First-principles data

pyrite-type OsS₂ [Pa3̄, cubic] was studied in DFT-PBE, where its unit-cell parameter a equals 5.662 angstrom. Measurements on OsS2 (Pa-3) find a = 5.64 Å (C2 pyrite).
Within DFT-PBEsol, tetragonal PtS [P4₂/mmc, tetragonal] is found to have a unit-cell parameter a of 3.477 angstrom and a c-axis lattice parameter of 6.069 angstrom. Experimentally, it has a = 3.465, c = 6.104 Å (cooperite).
Within DFT-PBEsol, NbS2Cl2 [C2/m] is found to have a unit-cell parameter a of 6.208 angstrom, a b of 11.026 angstrom, a c-axis lattice parameter of 7.080 angstrom and a lattice angle β of 109.36 °. As measured, it has a = 6.278, b = 11.091, c = 6.693 Å (crystal structure determination, on the paper's own axes).
alpha-Bi2O2(SeO3) [Aem2] was studied in DFT-HSE06, where its unit-cell parameter a equals 11.674 angstrom, its b equals 16.487 angstrom and its c-axis lattice parameter equals 5.500 angstrom. Measurements on it find a = 11.425, b = 16.244, c = 5.487 Å (293 K, diffraction, on the paper's own axes).
Within AM05, NaCl-type LaN is found to have a unit-cell parameter a of 5.254 angstrom. Experiment gives it a = 5.299 Å (powder X-ray diffraction).
Within PBE+D3, hexagonal CuSe is found to have a unit-cell parameter a of 3.971 angstrom and a c-axis lattice parameter of 17.213 angstrom. Experimentally, it has a = 3.94, c = 17.25 Å (klockmannite, approximately B18 type, subcell; superstructure a'=12a).
tetragonal HfAg [P4/nmm, tetragonal] was studied in BLYP, where its unit-cell parameter a equals 3.484 angstrom and its c-axis lattice parameter equals 6.803 angstrom.
monoclinic Bi₄O₃(BO₃)₂ [P2₁/c, monoclinic] was studied in DFT (LDA), where its unit-cell parameter a equals 11.023 angstrom, its b equals 6.458 angstrom, its c-axis lattice parameter equals 10.962 angstrom and its lattice angle β equals 90.80 °.
Within DFT-r2SCAN, Cs2ZnSn3Se8 [P212121] is found to have a unit-cell parameter a of 7.903 angstrom, a b of 13.038 angstrom and a c-axis lattice parameter of 18.672 angstrom. In experiments on it, a = 7.815, b = 12.653, c = 18.375 Å (293 K, diffraction, on the paper's own axes).
Within r2SCAN+D4, scheelite-type NaIO₄ [I4₁/a, tetragonal] is found to have a unit-cell parameter a of 5.283 angstrom and a c-axis lattice parameter of 11.745 angstrom. In the lab, it shows a = 5.337, c = 11.947 Å (diffraction).
Within DFT-HSE06, monoclinic K₂CuIn₃Se₆ [C2/c, monoclinic] is found to have a unit-cell parameter a of 11.583 angstrom, a b of 11.609 angstrom, a c-axis lattice parameter of 21.607 angstrom and a lattice angle β of 97.75 °.
Within optB88-vdW, ThSi2-type USi₂ is found to have a unit-cell parameter a of 3.927 angstrom and a c-axis lattice parameter of 14.272 angstrom. When USi2 (I41/amd) is measured, a = 3.922, c = 14.154 Å.